crystal	symmetry	system	method	remark	result	measured
orthorhombic VLuO3	Imma	-	SevenNet-l3i5 (machine-learned potential)	-	atomic volume 11.6 Å³ per atom	-
InS	-	sheet, -1.5% biaxial strain in its plane	PBE0@PBE	-	calculated VBM–CBM gap 3.73 eV	-
rhombohedral Fe5V12Zr2	R-3m	-	DFT (PBE)	-	largest local magnetic moment (spin contribution) 2.040 μB	-
trigonal Ti2Si3C5	P3m1	-0.5% uniaxial strain along [0001]	DFT (PBEsol)	doubtful	hole effective mass (harmonic mean over directions) 1.784 m0	-
CsCl-type CuTi	-	-	DFT-LDA	-	atomic volume 13.5 Å³ per atom	CuTi (P4/mmm): volume 14.08 Å³/atom (diffraction)
rhombohedral zinc selenide	R3m	+1% biaxial strain in the (0001) plane	PBE+D4	-	calculated VBM–CBM gap 1.25 eV	ZnSe (F-43m): band gap 2.7 eV (p-type)
monoclinic VFeCa2O6	C2/m	-	r2SCAN meta-GGA	-	net spin moment 0.00 μB per atom	-
triclinic Al2GaInSb4	P1	P1 order with 50% unlike pairs	PET-MAD-S 1.6 (machine-learned potential)	-	relative energy taking the Cm atomic ordering with 46% unlike-species pairs as zero 1.081 meV per atom	-
rock-salt LiCl	Fm-3m	+3% biaxial strain in the (111) plane	DFT-LDA	-	atomic volume 16.0 Å³ per atom	unstrained LiCl (Fm-3m): volume 17.00 Å³/atom (diffraction)
H	I4/mmm	+1.2% uniaxial strain along [001]	rev-vdW-DF2	-	calculated VBM–CBM gap 8.76 eV	unstrained H2 (solid, P63/mmc): band gap 15.0 eV (solid molecular hydrogen)
trigonal ReW2NbSe8	P3m1	+3% shear strain between [11-20] and [1-100]	PBE+D3(BJ)	-	calculated VBM–CBM gap 0.00 eV	-
MoWS4	-	nanosheet, +2% biaxial strain in its plane	Stillinger-Weber (force field)	without LO-TO splitting	top zone-centre optical mode 498 cm-1	-
wurtzite magnesium sulfide	P6_3mc	-	DFT (PBEsol)	-	εs 6.7	MgS (rock salt, Fm-3m): static permittivity 11
monoclinic GaInSeTe	Cm	-	MACE-MPA-0 (machine-learned potential)	-	formation energy -0.35 eV per atom	-
Zr2Co2AsSb	R3m	-	PET-OMat-S (machine-learned potential)	-	softest optical mode frequency at q = 0 (negative if unstable) 127.0 cm-1	-
orthorhombic titanium orthosilicate	Cmmm	-1% biaxial strain in the (001) plane	rigid-ion Morse (force field)	without LO-TO splitting	top zone-centre optical mode 972 cm-1	-